DFT results

HfPtS4 [P-3m1] (+1% biaxial strain in the (0001) plane) was studied in HSE06+D3, where its min. optical phonon freq. at Γ (imag. as negative) equals 22.51 1/cm.

Zr3AgZn2 [P4/mmm] was studied in r2SCAN (remark: doubtful: it relaxed to a cell whose proportions differ from the given one's by over 8%), where its min. optical phonon freq. at Γ (imag. as negative) equals 79.61 1/cm.

Heusler NbRu2Ga [Fm-3m] was studied in SevenNet-l3i5 (machine-learned potential), where its min. optical phonon freq. at Γ (imag. as negative) equals 141.2 1/cm.

Within PBEsol, InHCl [I4/mmm] (at 6 GPa) is found to have a min. optical phonon freq. at Γ (imag. as negative) of 41.58 1/cm.

NbZn2Ga [P4/mmm] (-2.25% uniaxial strain along [100]) was studied in r2SCAN, where its min. optical phonon freq. at Γ (imag. as negative) equals 147.0 1/cm.

Within r2SCAN, La2Pt3Si [Pmm2] is found to have a min. optical phonon freq. at Γ (imag. as negative) of 55.21 1/cm.

Within PET-OMAD-S (machine-learned potential), CsK2InCl4 [P2/m] is found to have a min. optical phonon freq. at Γ (imag. as negative) of 10.69 1/cm.

2H delafossite AgAlO2 (+3% uniaxial strain along [0001]) was studied in r2SCAN, where its min. optical phonon freq. at Γ (imag. as negative) equals 57.96 1/cm, its mean high-frequency relative permittivity equals 5.473, its orientationally averaged refractive index in the long-wavelength limit equals 2.340 and its extraordinary minus ordinary refractive index equals 0.011.

Sn3TeS2Se3 [P3m1] was studied in rVV10, where its min. optical phonon freq. at Γ (imag. as negative) equals 18.04 1/cm.

rhombohedral Al4C3 [R-3m] (-2% biaxial strain in the (10-10) plane) was studied in r2SCAN, where its min. optical phonon freq. at Γ (imag. as negative) equals 177.8 1/cm, its orientation-averaged phonon thermal conductivity at 300 K equals 32.93 W/(m·K), its κ_lat ⊥ c at 300 K equals 33.54 W/(m·K), its c-axis lattice thermal conductivity at 300 K equals 31.70 W/(m·K) and its mean phonon thermal conductivity κph at 300 K, excluding phonon-isotope scattering equals 32.98 W/(m·K).

Within HSE06+D3(BJ), Ga4TeSeS2 [Cm] (-1% biaxial strain in the (100) plane) is found to have a min. optical phonon freq. at Γ (imag. as negative) of 59.94 1/cm.

Ti2VMoN2 [Imm2] (-2% uniaxial strain along [001]) was studied in PBEsol, where its min. optical phonon freq. at Γ (imag. as negative) equals 166.4 1/cm.

Within rigid-ion Morse (force field), BaO [P63/mmc] is found to have a min. optical phonon freq. at Γ (imag. as negative) of 66.72 1/cm.

Within MACE-MPA-0 (machine-learned potential), In2ScAl2N5 [R3m] is found to have a min. optical phonon freq. at Γ (imag. as negative) of 56.41 1/cm.

Within r2SCAN, PdTe5 [P2/m] (+5.4% shear strain between [100] and [010]) is found to have a min. optical phonon freq. at Γ (imag. as negative) of 46.34 1/cm.

Within r2SCAN, Co2NiSi3P6 [C2] (at 8 GPa) is found to have a min. optical phonon freq. at Γ (imag. as negative) of 36.76 1/cm.

Within PBEsol, NaYSSe [R3m] is found to have a min. optical phonon freq. at Γ (imag. as negative) of 123.7 1/cm, a mean high-frequency relative permittivity of 5.834, an orientationally averaged refractive index in the long-wavelength limit of 2.416 and an extraordinary minus ordinary refractive index of -0.343.

Within r2SCAN+D3(BJ), VSn2Se6 [R-3] (remark: not the ground state; doubtful) is found to have a min. optical phonon freq. at Γ (imag. as negative) of -123.6 1/cm.

Within r2SCAN+rVV10, 2H-WTe2 is found to have a min. optical phonon freq. at Γ (imag. as negative) of 21.37 1/cm, an orientation-averaged phonon thermal conductivity at 300 K of 17.58 W/(m·K), a κ_lat ⊥ c at 300 K of 25.21 W/(m·K), a c-axis lattice thermal conductivity at 300 K of 2.310 W/(m·K) and a mean phonon thermal conductivity κph at 300 K, excluding phonon-isotope scattering of 18.12 W/(m·K).

LaSc2O4I [P4/mmm] was studied in HSE06, where its min. optical phonon freq. at Γ (imag. as negative) equals -50.30 1/cm.

Within N12, CdGa2S4 [P-42m] is found to have a min. optical phonon freq. at Γ (imag. as negative) of 69.90 1/cm, a mean high-frequency relative permittivity of 5.418, an orientationally averaged refractive index in the long-wavelength limit of 2.328 and an extraordinary minus ordinary refractive index of -0.036. In experiments on CdGa2S4 (I-4), the refractive index is 2.3 (in the basal plane). In experiments on CdGa2S4 (I-4), the electronic permittivity is 6.2 (along c, 300 K).

Within rVV10, ZrWS2Te2 [P3m1] is found to have a min. optical phonon freq. at Γ (imag. as negative) of 20.34 1/cm.

Within r2SCAN, Ge2Si3C3 [P3m1] (+4.5% shear strain between [11-20] and [1-100]) is found to have a min. optical phonon freq. at Γ (imag. as negative) of 70.69 1/cm.

Within PBEsol, MgZrIrIn [F-43m] (+1.5% uniaxial strain along [110]) is found to have a min. optical phonon freq. at Γ (imag. as negative) of 124.9 1/cm.